Formula  Symmetry  Method  Atomic volume [Å3/atom]  measured
Pd3Te2  R32  DFT (r2SCAN)  21.5  -
m-lanthanum orthoniobate  -  DFT (r2SCAN)  14.0  volume 13.95 Å³/atom (diffraction)
tetragonal Ni2SeS  No. 81  r²SCAN+rVV10  15.5  -
orthorhombic Pt3Cr3Te4  No. 65  DFT (r2SCAN)  23.6  -